First-principles data

Hf₃ZrNb₂N₆ [P-3m1] was studied in WC, where its V/N equals 11.3 Å3/atom.

CdHgZnSe₃ [P3m1] was studied in DFT (PBEsol), where its softest optical mode frequency at q = 0 (negative if unstable) equals 24.78 cm⁻¹.

Within MACE-MPA-0 (machine-learned potential), Ba₂SrTi₃O₉ [Cmmm] (uniaxial strain ∥ [100]: -1.2%) is found to have a V/N of 12.7 Å3/atom.

Within DFT (PBEsol), HgP₂ [P4₃2₁2] is found to have a formation enthalpy of 0.00 eV/atom.

Within DFT (PBEsol), GaSb [F-43m] (lattice fixed to that of InSb) is found to have a K_0 of 19 GPa. Measurements on unstrained GaSb (zincblende, F-43m) find a bulk modulus of 56.3 GPa.

Within DFT (PBE), Al₅PAs₄ [I-4m2] (remark: doubtful) is found to have an electron band mass of 0.35 mₑ.

Within DFT (PBEsol), InAlN₂ [P3m1] ((0001)-plane biaxial strain: +1%, cell clamped out of plane) (remark: doubtful) is found to have an ε_s of 11.2.

Within r2SCAN+rVV10, Ga₄TeSe₂S [P3m1] (remark: without LO-TO splitting) is found to have a maximum zone-center phonon frequency (no LO-TO splitting) of 323 cm⁻¹.

L10 PtPd ((001)-plane biaxial strain: -1.5%, cell clamped out of plane) was studied in rVV10, where its softest optical mode frequency at q = 0 (negative if unstable) equals 141.8 cm⁻¹.

Ge₂ZrTiO₈ [Pmm2] was studied in DFT (PBEsol), where its theoretical bandgap energy equals 2.05 eV.

Within DFT (r2SCAN), Zr₂CSn MAX phase (under biaxial strain of +1.5% in the (0001) plane) is found to have a unit-cell edge length a of 3.430 Å, a unit-cell parameter c of 14.49 Å, a theoretical density of 7.044 g cm⁻³, an average nearest-neighbor distance of 2.525 Å, a smallest first-neighbour distance of carbon of 2.332 Å and a maximum first-shell bond length around carbon of 2.332 Å. Experiment gives unstrained Zr2CSn (211 MAX phase, P63/mmc) a density of 7.16 g/cm³ (theoretical density from lattice parameters). Experiment gives unstrained Zr2CSn (P63/mmc) a = 3.358 Å (powder).

InGa₂AlS₆ [R3] was studied in SevenNet-l3i5 (machine-learned potential) (remark: without LO-TO splitting), where its maximum zone-center phonon frequency (no LO-TO splitting) equals 348 cm⁻¹.

Nb₂S₅ [I4/mmm] was studied in PET-OMAD-S (machine-learned potential) (remark: without LO-TO splitting), where its maximum zone-center phonon frequency (no LO-TO splitting) equals 499 cm⁻¹.

Within DFT (PBEsol), Ni₈CO [P4/mmm] (uniaxial strain ∥ [001]: +2%) is found to have an average lateral strain of -0.489 %.

Ni [P6₃/mmc] was studied in DFT (LDA), where its V/N equals 10.0 Å3/atom. When Ni (Fm-3m) is measured, the volume is 10.94 Å³/atom (293 K, diffraction).

Zn2SeS [P-4m2] (+1% biaxial strain in the (001) plane) was studied in PBE+D3(BJ), where its energy relative to the unstrained structure equals 0.851 meV per atom and its ⟨σ_∥⟩ (tension positive) equals 0.788 GPa.

Within DFT (PBEsol), WMo7Ir5Pt3 [Pm] is found to have an electronic density of states near the Fermi level (within about 0.4 eV) of 0.587 states/eV per atom.

Within DFT (PBE), Zr10Al3As3 [P-62m] is found to have a theoretical density of 6.246 g cm⁻³, an average nearest-neighbor distance of 2.794 Å, a unit-cell edge length a of 8.152 Å, a unit-cell parameter c of 5.626 Å and an average distance from the As site to its 11 nearest neighbors of 2.981 Å.

W₂Mo₅N₇ [P-6m2] (under biaxial strain of -2.25% in the (0001) plane) was studied in SevenNet-0 (machine-learned potential), where its energy relative to the unstrained structure equals 21.60 meV per atom and its ⟨σ_∥⟩ (tension positive) equals -16.12 GPa.

TlGaS₂ [P3m1] was studied in PBE+D3(BJ), where its V/N equals 24.1 Å3/atom.

Within HSEsol, TiO₂ [P4₂/mnm] (lattice fixed to that of SnO₂) is found to have a theoretical bandgap energy of 2.82 eV. Experimentally, TiO2 (TiO2(B)) has a band gap of 3.0 eV (n-type).

LiTi₃Se₆ [P-3m1] was studied in DFT (PBE), where its electronic density of states near the Fermi level (within about 0.2 eV) equals 0.419 states/eV per atom.

Within DFT (PBEsol), B2 CuPd [Pm-3m] (+2% biaxial strain in the (001) plane, other dimensions held) is found to have a softest optical mode frequency at q = 0 (negative if unstable) of 201.1 cm⁻¹.

Within PET-MAD-S 1.6 (machine-learned potential), Y₂Al₅N₇ [R-3m] (remark: without LO-TO splitting) is found to have a maximum zone-center phonon frequency (no LO-TO splitting) of 768 cm⁻¹.

NiCu [I41/amd] (+0.75% biaxial strain in the (001) plane) was studied in WC (remark: doubtful: it includes the strain energy of another functional's geometry), where its energy relative to the unstrained structure equals 2.455 meV per atom.

A 2D form of WSSe (+1.2% in-plane biaxial strain) was studied in GFN1-xTB (tight binding), where its energy relative to the unstrained structure equals 3.505 meV per atom and its average in-plane stress (tensile positive) equals 1.497 N/m.

Li₄CaMgSi₂ [R3m] (under biaxial strain of -2% in the (0001) plane) was studied in DFT (PBEsol), where its out-of-plane strain ε_⊥ for the (0001) orientation equals 3.144 %.

YScInN₃ [P3m1] (applied [11-20]–[0001] shear of +2.4%) was studied in DFT (PBE) (remark: without LO-TO splitting), where its maximum zone-center phonon frequency (no LO-TO splitting) equals 574 cm⁻¹.

Within DFT (PBEsol), TiWO₅ [Pmc2₁] is found to have a theoretical lowest direct bandgap of 2.311 eV.

Within vdW-DF-cx, RuBi₂FeO₆ [C2/m] is found to have a theoretical bandgap energy of 0.00 eV.

CsBe₂BO₃F₂ [R32] was studied in DFT (PBEsol), where its theoretical bandgap energy equals 6.06 eV. In the lab, CsBe2BO3F2 (R32) shows an optical gap of 8.23 eV (UV absorption edge).

Ge₅Si₃ [Pmm2] (uniaxial strain ∥ [100]: +0.75%) was studied in TPSS, where its theoretical bandgap energy equals 0.49 eV.